Computed values

DFT-PBEsol gives HfVMn (Imma) a N(E) within ~0.2 eV of EF of 0.673 states/eV per atom.
PW91 gives Hf2V (P-3m1) (+1% biaxial strain in the (0001) plane) a N(E) within ~0.2 eV of EF of 1.030 states/eV per atom.
RPBE predicts that Sc2Ag5Al (R-3m) (-3% uniaxial strain along [11-20]) has a N(E) within ~0.2 eV of EF of 0.609 states/eV per atom.
PBE+D3(BJ) gives SbNbP2Cl2 (P-6m2) a N(E) within ~0.2 eV of EF of 0.506 states/eV per atom.
DFT-PBE gives AgCuCoAl (F-43m) (at 10 GPa) a N(E) within ~0.2 eV of EF of 0.520 states/eV per atom and an average vF of 4.896 10⁵ m/s.
r2SCAN+rVV10 gives HgTe (P63/mmc) a N(E) within ~0.2 eV of EF of 0.421 states/eV per atom, an average vF of 6.654 10⁵ m/s and a relative energy vs. the wurtzite polymorph of 154.1 meV atom⁻¹.
PBE+U predicts that SbFeO3 (R3c) (no spin) has a N(E) within ~0.2 eV of EF of 0.558 states/eV per atom.
DFT-PBEsol predicts that CuFe (P-6m2) (-3% biaxial strain in the (10-10) plane) has a N(E) within ~0.2 eV of EF of 0.759 states/eV per atom, an average vF of 3.834 10⁵ m/s, a spin polarization near the Fermi level of -30.62 %, a largest local spin magnetic moment μ_spin of 2.233 μB, a strain energy per atom of 15.82 meV atom⁻¹ and an average in-plane stress (σxx + σyy)/2 (tensile > 0) of -8.674 GPa. Measurements on unstrained Fe0.5Cu0.5 (alloy, Fm-3m) find an ordered moment of 2.35 μB (for Fe, low-temperature saturation magnetization).